LDA gives a (11-20)-oriented NbPtGe surface (space group P-6m2, #187) (film 8.6 angstroms in thickness) a calculated band gap of 0.00 eV. Experiment gives bulk NbPtGe (Pnma) a band gap of 0 eV (metallic, no gap).
HSE06 predicts that the (001) surface of Pt3Sn4 (space group C2/m) (5.4 Å film) has a calculated band gap of 0.00 eV.